DFT results

Task: estimate the HSE06@PBE result for K3ZnCl5 (I4/mcm).
Answer: calculated direct gap E_g,dir 5.807 eV

Q: What does PBE+D3 give for MgZnSi2N4 (Pc) (under biaxial strain of +2% in the (001) plane, other dimensions fixed)?
A: The calculated direct gap E_g,dir is 3.587 eV.

Task: estimate the r2SCAN meta-GGA result for KInP2S7 (C2) ((010)-plane biaxial strain: -3%).
Answer: calculated direct gap E_g,dir 2.542 eV

Task: estimate the HSE06@PBE result for zinc-blende SiSn.
Answer: calculated direct gap E_g,dir 1.321 eV

Q: What does HSE06@PBE give for Mg2Cd2Te3Se (C2) (-1.5% biaxial strain in the (001) plane, other dimensions held)?
A: The calculated direct gap E_g,dir is 2.278 eV.

Task: estimate the DFT (PBE) result for GaAl2N3 (Cm) (Cm ordered phase, 50% dissimilar pairs).
Answer: calculated direct gap E_g,dir 3.184 eV
In the lab, GaAl2N3 (alloy, P63mc) shows a band gap of 4.87 eV (film, optical transmittance and reflectance).

Task: estimate the HSE03 result for an atomically thin sheet of MoO3 (-1% in-plane uniaxial strain perpendicular to the shortest lattice vector).
Answer: calculated direct gap E_g,dir 3.643 eV

Q: What does RPBE give for Janus SnSSe (P3m1) (pressure: 4 GPa)?
A: The calculated direct gap E_g,dir is 1.068 eV.

Q: What does GW (G0W0 from PBE) give for Li2HfMoO6 (R3)?
A: The calculated direct gap E_g,dir is 3.996 eV.

Q: What does HSEsol give for 1T-Sc2CCl2?
A: The calculated direct gap E_g,dir is 1.974 eV.

Task: estimate the mBJ result for zinc-blende ZnS (F-43m).
Answer: calculated direct gap E_g,dir 3.797 eV
When it is measured, the band gap is 3.6 eV (sphalerite, at Γ).

Q: What does HSE06@PBE give for an atomically thin sheet of Al4Te2SeS?
A: The calculated direct gap E_g,dir is 2.054 eV.

Task: estimate the GW (G0W0 from PBE) result for Ge2SSe (P21/m).
Answer: calculated direct gap E_g,dir 1.411 eV
In experiments on Ge2SSe (alloy, Pnma), the smallest direct gap is 1.38 eV (polarised absorption and photoreflectance).

Task: estimate the GW (G0W0 from PBE) result for O3-NaScO2 ((0001)-plane biaxial strain: +4.5%).
Answer: calculated direct gap E_g,dir 6.348 eV

Task: estimate the DFT-LDA result for PF4Br (P4/nmm) (with the lattice vectors of PF4I).
Answer: calculated direct gap E_g,dir 2.225 eV

Q: What does PBEsol0 give for Sr3ZrTi2O9 (P4/mmm)?
A: The calculated direct gap E_g,dir is 4.323 eV.

Task: estimate the PBE+D3(BJ) result for SiSSe (P3m1).
Answer: calculated direct gap E_g,dir 1.444 eV

Q: What does GW (G0W0 from LDA) give for t-ZrO2 (under uniaxial strain of +0.5% in the [001] direction)?
A: The calculated direct gap E_g,dir is 5.868 eV.
Experimentally, ZrO2 (tetragonal, P42/nmc) has a smallest direct gap of 5.87 eV (film, nanostructure, 5 nm layers in Al2O3 nanolaminate, Al2O3 absorption subtracted, optical transmission and reflection).

Q: What does PBE+D3(BJ) give for 4H-SiC (initialized in form 1 of P63mc)?
A: The calculated direct gap E_g,dir is 3.352 eV.
In experiments on SiC (cubic, F-43m), the smallest direct gap is 6.0 eV (300 K).

Q: What does DFT (PBEsol) give for Li2O (Pn-3m)?
A: The calculated direct gap E_g,dir is 3.087 eV.

Task: estimate the HSE06@PBE result for PbMgSe2 (P3m1).
Answer: calculated direct gap E_g,dir 2.279 eV

Q: What does GW (G0W0 from PBE) give for ZrTiSn2S8 (C2/m) ((001)-plane biaxial strain: -1.2%)?
A: The calculated direct gap E_g,dir is 0.841 eV.

Task: estimate the vdW-DF-cx result for ZrMo2O8 (C2/c) (+3% biaxial strain in the (010) plane, other dimensions held).
Answer: calculated direct gap E_g,dir 2.650 eV

Task: estimate the HSE06@PBE result for NaNO2 (Imm2).
Answer: calculated direct gap E_g,dir 4.605 eV
Experimentally, it has an optical gap of 3.14 eV (293 K).

Q: What does PBE0@PBE give for In4Se3S (P3m1) (shear strain of +4.5% between the [11-20] and [0001] directions)?
A: The calculated direct gap E_g,dir is 1.820 eV.

Q: What does PBE0@PBE give for SnSi2O6 (C2)?
A: The calculated direct gap E_g,dir is 6.359 eV.

Task: estimate the HSE06 hybrid DFT result for Tl3PBr6 (Fm-3m) (pressure: 1 GPa).
Answer: calculated direct gap E_g,dir 0.801 eV

Q: What does revPBE give for MgO (P4_2/mnm) (with the lattice vectors of ZnO)?
A: The calculated direct gap E_g,dir is 3.692 eV.
As measured, unstrained MgO (Fm-3m) has a band gap of 7.7 eV (direct, optical).

Task: estimate the DFT-LDA result for In2Ga3N5 (R3m) (+4.5% shear strain between [1-100] and [11-20]) (remark: doubtful: the gap is so narrow that the bands may be crossed or inverted).
Answer: calculated direct gap E_g,dir 0.091 eV
In experiments on In2Ga3N5 (alloy, P63mc), the band gap is 2.05 eV (film, optical transmission).

Q: What does revTPSS give for WSSe (R3m)?
A: The calculated direct gap E_g,dir is 1.836 eV.
Experiment gives WSSe (alloy, P63/mmc) an optical gap of 1.77 eV (1 layer, micro-photoluminescence peak).

Q: What does PBE+D3(BJ) give for HfZrS4 (P-3m1) (under uniaxial strain of -1.6% in the [1-100] direction)?
A: The calculated direct gap E_g,dir is 1.405 eV.

Task: estimate the DFT (PBEsol) result for an atomically thin sheet of HfSSe.
Answer: calculated direct gap E_g,dir 1.525 eV